How well do first-principles methods describe (C5H6N5)2Cl2·H2O (P2/c)?

Volume
- calculated, HSE06+D3: 10.06 Å³/atom
- calculated, r2SCAN+rVV10: 9.76 Å³/atom
- expt.: 10.00 Å³/atom (90 K, diffraction)